Calculated properties

At the an optimally tuned hybrid with spin-orbit coupling level, BaIn<sub>2</sub>O<sub>4</sub> (P2<sub>1</sub>/c, No. 14) (at the r2SCAN geometry) shows a calculated E<sub>g</sub> (direct) of 3.28 eV. Measurements on it find a band gap of 2.8 eV (monoclinic, powder, diffuse reflectance).
According to PBE0, alpha-BaZn<sub>2</sub>As<sub>2</sub> has a volume of 23.4 Å^3/atom. Experiment gives BaZn2As2 (Pnma) a volume of 23.19 Å³/atom (diffraction).
At the HSE06+D3 level, alpha-Na<sub>2</sub>B<sub>4</sub>O<sub>7</sub> shows a calculated E<sub>g</sub> (direct) of 6.55 eV.
According to RPBE, pyrite CoS<sub>2</sub> has a ΔE<sub>f</sub> of -0.22 eV atom⁻¹. In the lab, CoS2 (Pa-3) shows a formation enthalpy of -140.2 kJ/mol (298 K).
At the r²SCAN+D3 level, Ca3Al2Si3O12 (Ia-3d) shows a compression modulus of 175 GPa. Measurements on Ca3Al2Si3O12 (Ia-3d) find a bulk modulus of 166.9 GPa (grossular, 298 K, isothermal, Reuss, from equation of state).
At the r²SCAN+D3 level, Cr<sub>3</sub>C<sub>2</sub> (Pnma, No. 62) shows a ΔE<sub>f</sub> of -0.03 eV atom⁻¹. As measured, it has a formation enthalpy of -87.8 kJ/mol (orthorhombic, 298 K).
According to revPBE, D022 TaPd<sub>3</sub> has a lattice parameter along the a axis of 3.945 Å and a c of 8.106 Å. Experimentally, TaPd3 (I4/mmm) has a = 3.88, c = 7.978 Å (D022).
According to an optimally tuned hybrid, Nd3Ga3Ge2O10S3 (P-62c) (on the r2SCAN structure) (remark: 4f levels left out) has a calculated electronic band gap of 5.63 eV.
At the r²SCAN+D3 level, rock-salt LiCl (Fm-3m) shows a lattice parameter along the a axis of 5.061 Å. In experiments on it, a = 5.143 Å (rock salt, X-ray diffraction).
According to G0W0@r²SCAN, α-MnS (Fm-3m) (on the r2SCAN structure) has a calculated electronic band gap of 2.88 eV.
At the r²SCAN+rVV10 with independent particles and G0W0's gap level, CdSnP<sub>2</sub> chalcopyrite (cell and ions relaxed in r2SCAN+rVV10) (remark: at long wavelengths) shows a refractive index of 3.17 and a refractive index anisotropy (Δn) of 0.0176. Experimentally, it has a refractive index of 3.1 (chalcopyrite, at 1600 nm).
According to vdW-DF3-opt2, 2H-WSe<sub>2</sub> has a volume of 20.4 Å^3/atom. Experiment gives it a volume of 20.15 Å³/atom (diffraction).
At the SCAN level, α-Mn<sub>3</sub>O<sub>4</sub> (remark: without LO-TO splitting) shows a highest-frequency Γ mode without LO–TO splitting of 640 cm⁻¹. Experimentally, it has a highest zone-centre phonon of 660 cm⁻¹ (tetragonal spinel, single crystal, 300 K, Raman scattering).
According to optB88-vdW, orthorhombic PdSe<sub>2</sub> has a volume of 22.2 Å^3/atom. Experiment gives it a volume of 21.20 Å³/atom (diffraction).
According to r²SCAN+D3, pyrochlore Y<sub>2</sub>Ti<sub>2</sub>O<sub>7</sub> (Fd-3m, No. 227) (remark: without LO-TO splitting) has a highest-frequency Γ mode without LO–TO splitting of 793 cm⁻¹.
According to LC-ωPBE, SbSBr (Pnma, No. 62) (cell and ions relaxed in r2SCAN+rVV10) has a calculated electronic band gap of 6.81 eV. Measurements on SbSBr (Pnma) find a band gap of 2.2 eV (single crystal, photoconductivity spectrum).
At the r²SCAN, corrected for spin-orbit coupling level, monoclinic TlGaSe<sub>2</sub> (C2/c, No. 15) shows a calculated electronic band gap of 1.47 eV. Experiment gives it a band gap of 1.95 eV (monoclinic, indirect).
At the vdW-DF-cx level, 1T-TiTe<sub>2</sub> (P-3m1, No. 164) shows a lattice parameter along the a axis of 3.717 Å and a c of 6.452 Å. Measurements on it find a = 3.764 Å (CdI2 type, X-ray diffraction).
At the rev-vdW-DF2 level, K3SmAs2S8 (C2/c) shows a lattice parameter along the a axis of 10.371 Å, a lattice constant b of 18.668 Å, a c of 8.782 Å and a β of 116.56 °.
At the DFT-HSE06 level, Ni3TeO6 (R3) shows a Debye characteristic temperature of 561 K.
According to RPBE, LiF (Fm-3m, No. 225) has a ΔE<sub>f</sub> of -2.84 eV atom⁻¹. Experiment gives it a formation enthalpy of -616.9 kJ/mol (298 K, NIST-JANAF thermochemical tables).
According to revPBE+D3, orthorhombic NiSi (Pnma, No. 62) has a compression modulus of 181 GPa. As measured, it has a bulk modulus of 165 GPa (powder, 300 K, synchrotron X-ray diffraction in a diamond anvil cell).
At the BLYP level, orthorhombic MoO<sub>3</sub> (remark: it relaxed far from the starting structure) shows a lattice parameter along the a axis of 22.550 Å, a lattice constant b of 3.693 Å and a c of 3.972 Å. As measured, MoO3 (Pnma) has a = 13.864, b = 3.698, c = 3.958 Å (powder X-ray diffraction, on the paper's own axes).
According to DFT-PBE, PtS (P42/mmc) has a ΔE<sub>f</sub> of -0.44 eV atom⁻¹. In the lab, it shows a formation enthalpy of -81.6 kJ/mol, or -0.423 eV/atom (cooperite).
At the PBEsol, Reuss's bound at 300 K, on the crystal relaxed again in that level, eitelite Na<sub>2</sub>Mg(CO<sub>3</sub>)<sub>2</sub> shows a compression modulus of 55 GPa. As measured, it has a bulk modulus of 71.1 GPa (single crystal, synchrotron single-crystal XRD in a diamond-anvil cell to 13.7 GPa).
At the DFT-r2SCAN level, Pd<sub>2</sub>ZrIn (Fm-3m, No. 225) shows a cohesive energy E<sub>coh</sub> of 4.82 eV atom⁻¹.
At the r²SCAN+D3 level, SrGa<sub>2</sub>S<sub>4</sub> (Fddd, No. 70) shows a lattice parameter along the a axis of 12.198 Å, a lattice constant b of 20.478 Å and a c of 20.806 Å. In experiments on it, a = 12.222, b = 20.501, c = 20.843 Å (orthorhombic layered, single crystal, 293 K, Fddd setting, single-crystal XRD, on the paper's own axes).
At the DFT-PBE level, cotunnite-type CaH2 (Pnma) shows a volume of 11.9 Å^3/atom. Measurements on it find a volume of 11.98 Å³/atom (diffraction).
According to evGW0, spinel CdIn<sub>2</sub>S<sub>4</sub> (at the r2SCAN geometry) has a calculated electronic band gap of 2.52 eV. Measurements on CdIn2S4 (Fd-3m) find a band gap of 2.3 eV (spinel).
According to r²SCAN-L, MgB4 (Pnma) has a volume of 8.9 Å^3/atom. In the lab, it shows a volume of 9.04 Å³/atom (diffraction).
At the B3LYP level, MnP-type IrSi (Pnma) shows a volume of 14.7 Å^3/atom. In experiments on it, the volume is 13.99 Å³/atom (diffraction).
At the revPBE level, D022 TiAl<sub>3</sub> (I4/mmm, No. 139) shows a volume of 16.2 Å^3/atom.